Calculated properties

Calculations on a (10-10) slab of hexagonal InP in P63/mmc, no. 194 (13.4 Å film) with PBE yield an electron work function of 5.3 eV. As measured, InP (F-43m) has a work function of 4.8 eV.
Calculations on the (11-20) surface of SrGaAl2Si in P-3m1 (6.3 Å film) with r2SCAN yield a theoretical energy gap of 0.0 eV.
With PBE, we obtain for substitutional P on the C site (site 6 of 8) in trigonal TiSiC2 in P3m1, no. 156 (1 in 24) a net μ_spin per cell of 0.989 Bohr magnetons and a maximum spin magnetic moment on a single atom of 0.185 Bohr magnetons.
With PBE, we obtain for a (11-20) slab of rhombohedral NaNbO3 in R3c, no. 161 (5.4 Å film) (remark: doubtful: it includes the strain energy of another functional's geometry) a γ_surf of 0.7 J/m².
With PBE, we obtain for the (100) surface of Ga3Al2P2As3 in Imm2 (8.0 Å film) a mean nearest-neighbour distance of 2.392 Å, a slab thickness d between the centres of the outermost atoms of 6.623 Å and a shortest interatomic distance of 2.342 Å.
Calculations on the (11-20) surface of Ti2CN in R-3m (9.0 Å film) with r2SCAN yield an electron work function of 3.5 eV.
Calculations on trigonal Fe2PtNi9 in P-3m1, no. 164 with PBE yield a N(E) within ~0.4 eV of E_F of 1.084 states/eV per atom, a spin polarization around the Fermi energy of -57.04 %, a Voigt–Reuss–Hill shear modulus of 90.93 GPa, an E_Hill of 236.6 GPa, a C11 of 346.3 GPa and a C12 of 136.2 GPa.
With r2SCAN, we obtain for a (010) slab of orthorhombic RuRhCoAl3 in Amm2, no. 38 (6.2 Å film) an electron work function of 4.8 eV.
Calculations on rhombohedral BiSbSe3 in R3m, no. 160 with rev-vdW-DF2 yield a volume of 28 Å^3/atom.
With PBE, we obtain for a (010) slab of orthorhombic YVSi2 in Pmc21, no. 26 (16.1 Å film) a γ_surf of 1.4 J/m².
With LDA, we obtain for a (110) slab of rock-salt HfC in Fm-3m, no. 225 (4.8 Å film) a mean nearest-neighbour distance of 2.231 Å, a slab thickness d between the centres of the outermost atoms of 3.119 Å and a shortest interatomic distance of 2.215 Å.
Calculations on a (010) slab of orthorhombic CoNiGeSi in Pmc21, no. 26 (11.8 Å film) with r2SCAN (remark: doubtful: it includes the strain energy of another functional's geometry) yield a γ_surf of 2.1 J/m².
Calculations on a (10-10) slab of wurtzite InAs in P63mc, no. 186 (18.7 Å film) with PBE0+D3(BJ) yield a theoretical direct gap E_g,dir of 1.573 eV. Measurements on InAs (wurtzite, P63mc) find a band gap of 0.48 eV (nanostructure, 10 K, polarized photocurrent spectroscopy).
Calculations on a (110) slab of β-brass (CuZn) (6.3 Å film) with r2SCAN+D3(BJ) (remark: doubtful) yield a N(E) within ~0.2 eV of E_F of 0.294 states/eV per atom.
With PBEsol, we obtain for CaCu5-type YNi5 a N(E) within ~0.4 eV of E_F of 1.211 states/eV per atom, a spin polarization around the Fermi energy of -21.54 % and a maximum spin magnetic moment on a single atom of 0.300 Bohr magnetons.
Calculations on a neutral interstitial B atom in rhombohedral SrLaFe2O6 in R32, no. 155 (40-atom cell) with PBEsol yield a largest displacement of a host atom of 0.684 Å.
With PBE, we obtain for a (11-20) slab of CuPt-ordered GaAs0.5Sb0.5 in R3m, no. 160 (8.5 Å film) a VBM depth below vacuum of 4.7 eV.
With r2SCAN+D3(BJ)-ATM, we obtain for a (010) slab of monoclinic W2MoN3 in Cm, no. 8 (8.6 Å film) a N(E) within ~0.2 eV of E_F of 0.475 states/eV per atom.
Calculations on a neutral missing N atom in orthorhombic In2AlNAs2 in Imm2, no. 44 (30-atom cell, from the pure elements) with PET-OMAD-S (machine-learned potential) yield a defect formation enthalpy ΔH_f of 0.4 eV.
With PBE, we obtain for P substituting for O in SrHfCO in R3m (1 in 7) (remark: doubtful) a net μ_spin per cell of 0.411 Bohr magnetons and a maximum spin magnetic moment on a single atom of 0.044 Bohr magnetons.
Calculations on substitutional Bi on the Ge site in hexagonal ordered Ge0.5Si0.5C in P-6m2, no. 187 (1 in 9) with LDA (remark: doubtful: the moment doesn't fit the electron count, so bands are partly filled on this k-mesh) yield a net μ_spin per cell of 0.862 Bohr magnetons and a maximum spin magnetic moment on a single atom of 0.158 Bohr magnetons.
Calculations on a substitutional Sb dopant in a sheet of P (under +0.8% of biaxial strain in its plane, 12.5% Sb) with r2SCAN (remark: doubtful) yield a VBM depth below vacuum of 4.9 eV.
With PBE, we obtain for C16 Zr2Ni in I4/mcm, no. 140 a volume of 18 Å^3/atom. Experimentally, it has a volume of 18.47 Å³/atom (diffraction).
With PBE0@PBE, we obtain for a (11-20) slab of rhombohedral ordered AlAs0.5Sb0.5 in R3m, no. 160 (8.5 Å film) an E_vac − E_CBM of 3.6 eV.
With r2SCAN, we obtain for a neutral missing Ge atom in tetragonal Cd2SiGeAs4 in I-4, no. 82 (32-atom cell, from the pure elements) a defect formation enthalpy ΔH_f of 3.3 eV.
Calculations on a (010) slab of orthorhombic MgSiSb2 in Pna21, no. 33 (13.5 Å film) with HSE06@PBE yield a theoretical direct gap E_g,dir of 1.531 eV.
Calculations on Mn substituting for Ni in rammelsbergite (NiAs2) in Pnnm (25% Mn) with r2SCAN yield a N(E) within ~0.4 eV of E_F of 0.283 states/eV per atom.
Calculations on monoclinic In2GaAl2P5 in Cm, no. 8 with PET-OMAD-S (machine-learned potential) yield an E_f of -0.4 eV atom⁻¹.
Calculations on the (001) surface of CoFe in Imma (7.9 Å film) with PBEsol yield a theoretical energy gap of 0.0 eV. Measurements on bulk CoFe (phase not stated) find a band gap of 0 eV (metallic, no gap).
With vdW-DF2, we obtain for the (0001) surface of Co2Ni in P-3m1 (18.0 Å film) a N(E) within ~0.2 eV of E_F of 1.070 states/eV per atom, a spin polarization around the Fermi energy of -72.69 % and a maximum spin magnetic moment on a single atom of 1.697 Bohr magnetons.
With PBEsol, we obtain for monoclinic PtNiGeSi in P21/m, no. 11 a N(E) within ~0.2 eV of E_F of 0.319 states/eV per atom.
With PBE+D3(BJ), we obtain for orthorhombic ZnInAlO4 in Imma, no. 74 (remark: doubtful) a hole effective mass (harmonic mean over directions) of 1.335 m_e.